Calculated properties

We ran GGA-PBE on chalcopyrite AgAlTe2 ((001)-plane biaxial strain: -0.8%) (remark: doubtful) and found that its static dielectric constant is 10.9. We ran r2SCAN meta-GGA on rock-salt NaBr (under 1.5 GPa) and found that its volume is 24.6 Å³ per atom. Experimentally, NaBr (Fm-3m) at ambient pressure has a volume of 26.64 Å³/atom (diffraction). When As2 B5 Sb3 (R3m) is calculated with PET-OMat-S (machine-learned potential), the formation energy is 0.28 eV per atom. When O10 Ti2 Zr3 (C2/m) is calculated with GGA-PBEsol, the volume is 10.4 Å³ per atom.